crystal, space group, system, theory, remark, result, experiment
Nb5In3, Cmmm, -, rVV10, -, average DOS within approximately ±0.2 eV of the Fermi level 0.633 states/eV per atom, -
Fe2Pd3Ni3, Pmmm, -3% (001) biaxial strain, DFT-LDA, -, "average DOS within approximately ±0.2 eV of the Fermi level 0.883 states/eV per atom; DOS spin polarization near EF -62.25 %; largest atomic spin magnetic moment 2.972 μ_B; E_MCA (positive: easy axis, negative: easy plane) 0.058 meV atom⁻¹; E_MCA/V (easy axis positive) 0.798 MJ/m³; orbital part of the moment on the most strongly magnetic element 0.064 μ_B", -
Ca2ScAuS6, Fm-3m, at the lattice parameters of Ba2ScAuS6, HSE06 hybrid DFT, -, average DOS within approximately ±0.2 eV of the Fermi level 0.298 states/eV per atom, -
ordered Co2Ge0.5Si0.5, P4/mmm, at the lattice parameters of Pt4GeSi, DFT (PBEsol), -, average DOS within approximately ±0.2 eV of the Fermi level 1.874 states/eV per atom; DOS spin polarization near EF -75.37 %; largest atomic spin magnetic moment 0.928 μ_B, -
Ti5Rh4Al, P4/mmm, -, r2SCAN meta-GGA, -, average DOS within approximately ±0.2 eV of the Fermi level 1.096 states/eV per atom, -
RePtSe2Te2, -, isolated sheet, optB86b-vdW, -, average DOS within approximately ±0.2 eV of the Fermi level 0.522 states/eV per atom, -
Ni3Al2, P4/mbm, at 6 gigapascals, DFT-LDA, -, average DOS within approximately ±0.2 eV of the Fermi level 0.538 states/eV per atom, -
MnFe3, R-3m, -1.2% uniaxial strain along [0001], DFT (PBEsol), -, average DOS within approximately ±0.2 eV of the Fermi level 1.160 states/eV per atom; ⟨vF⟩ 2.824 10⁵ m/s; DOS spin polarization near EF 45.85 %; largest atomic spin magnetic moment 1.978 μ_B; energy difference ΔE with respect to the unstrained lattice 1.600 meV atom⁻¹; uniaxial stress σ (positive in tension) -4.449 GPa, -
RhCu2Al4, Cmmm, "(001)-plane biaxial strain: +2%, cell clamped out of plane", DFT (PBEsol), -, average DOS within approximately ±0.2 eV of the Fermi level 0.249 states/eV per atom; mean biaxial stress (tension positive) 6.125 GPa, -
CdRuGa, Cmcm, on the lattice of MgRuGa, DFT (PBEsol), -, average DOS within approximately ±0.2 eV of the Fermi level 0.416 states/eV per atom, -
TaW7, C2/m, -, DFT (PBEsol), -, average DOS within approximately ±0.2 eV of the Fermi level 0.390 states/eV per atom; G_VRH 146.9 GPa; VRH Young's modulus 380.4 GPa; energy relative to the Immm phase -0.47 meV atom⁻¹; ν (Hill average) 0.294; polycrystalline longitudinal sound velocity 5.129 km s⁻¹, -
MgLa2CoC, P4/mmm, at 2 gigapascals, TM, -, average DOS within approximately ±0.2 eV of the Fermi level 0.694 states/eV per atom, -
NbW2AgAl5, C2, -0.5% biaxial strain in the (100) plane, DFT (PBEsol), doubtful: it relaxed to a cell whose proportions differ from the given one's by over 8%, average DOS within approximately ±0.2 eV of the Fermi level 0.543 states/eV per atom; energy difference ΔE with respect to the unstrained lattice 0.448 meV atom⁻¹; mean biaxial stress (tension positive) -0.892 GPa, -
Sb4S2SeTe3, Imm2, -, BEEF-vdW, -, average DOS within approximately ±0.2 eV of the Fermi level 0.429 states/eV per atom, -
CoNi2Se4, C2/m, "+1% biaxial strain in the (010) plane, other dimensions held", TM, -, average DOS within approximately ±0.2 eV of the Fermi level 0.621 states/eV per atom, -
PtCu6Ga, P-6m2, -, r2SCAN meta-GGA, doubtful, average DOS within approximately ±0.2 eV of the Fermi level 0.319 states/eV per atom, -
NbMn2Te6, C2/m, -, rVV10, -, average DOS within approximately ±0.2 eV of the Fermi level 0.469 states/eV per atom; DOS spin polarization near EF -39.99 %; largest atomic spin magnetic moment 2.591 μ_B, -
Hf2TiW3C2, P3m1, -, DFT (PBEsol), -, average DOS within approximately ±0.2 eV of the Fermi level 0.940 states/eV per atom, -
PbSnCdTe3, Imm2, -, v2-sregTM, -, average DOS within approximately ±0.2 eV of the Fermi level 0.123 states/eV per atom, -
CuNiO2, I4122, -, r2SCAN meta-GGA, -, average DOS within approximately ±0.2 eV of the Fermi level 0.642 states/eV per atom, -
D0a NbPt3, -, -1% (100) biaxial strain, TM, -, average DOS within approximately ±0.2 eV of the Fermi level 0.600 states/eV per atom, -
YMn2PbSi, I4mm, at the lattice parameters of YMn2GeSi, rMS-RPBEl, -, average DOS within approximately ±0.2 eV of the Fermi level 0.441 states/eV per atom; DOS spin polarization near EF -18.74 %; largest atomic spin magnetic moment 2.030 μ_B, -
L10 FePt, P4/mmm, -, DFT-LDA, -, "average DOS within approximately ±0.2 eV of the Fermi level 0.723 states/eV per atom; ⟨vF⟩ 4.543 10⁵ m/s; DOS spin polarization near EF -15.74 %; largest atomic spin magnetic moment 2.663 μ_B; E_MCA (positive: easy axis, negative: easy plane) 1.719 meV atom⁻¹; E_MCA/V (easy axis positive) 21.21 MJ/m³", "ordered moment = 2.8 μB (for Fe, by neutron diffraction, on a bulk sample); FePt (face-centered tetragonal, P4/mmm): magnetic anisotropy constant = 7 MJ/m³"
Ba2CoPtN, P4/mmm, at the lattice parameters of Ca2CoPtN, revTPSS, -, average DOS within approximately ±0.2 eV of the Fermi level 0.325 states/eV per atom, -
Mn3Ir, Pm-3m, -, BEEF-vdW, -, average DOS within approximately ±0.2 eV of the Fermi level 1.340 states/eV per atom; ⟨vF⟩ 3.528 10⁵ m/s; DOS spin polarization near EF 7.94 %; largest atomic spin magnetic moment 0.855 μ_B, "ordered moment = 2.6 μB (L12 (AuCu3 type), for Mn)"
FeNi5, P4/mmm, "(001)-plane biaxial strain: +3%, cell clamped out of plane", r2SCAN meta-GGA, -, average DOS within approximately ±0.2 eV of the Fermi level 1.018 states/eV per atom; DOS spin polarization near EF -69.64 %; largest atomic spin magnetic moment 2.962 μ_B, -
Al, R-3m, -, HSE06 hybrid DFT, -, average DOS within approximately ±0.2 eV of the Fermi level 0.362 states/eV per atom; ⟨vF⟩ 13.64 10⁵ m/s, -
NbMoCr2N2, P4mm, -, TPSS, -, average DOS within approximately ±0.2 eV of the Fermi level 0.394 states/eV per atom, -
ZrNi2Ge, P63/mmc, -, SCAN, -, average DOS within approximately ±0.2 eV of the Fermi level 0.683 states/eV per atom, -
Nb4CN3, Cmmm, -, WC, -, average DOS within approximately ±0.2 eV of the Fermi level 0.398 states/eV per atom, -
NpFe2Si2, I4/mmm, -, DFT-LDA, "doubtful: the run may have ended in a false, metastable or unconverged electronic or spin state", average DOS within approximately ±0.2 eV of the Fermi level 2.874 states/eV per atom; largest atomic spin magnetic moment 0.000 μ_B, -
Ti4Ge2SnPb, P2/m, -, MS0, -, average DOS within approximately ±0.2 eV of the Fermi level 0.441 states/eV per atom, -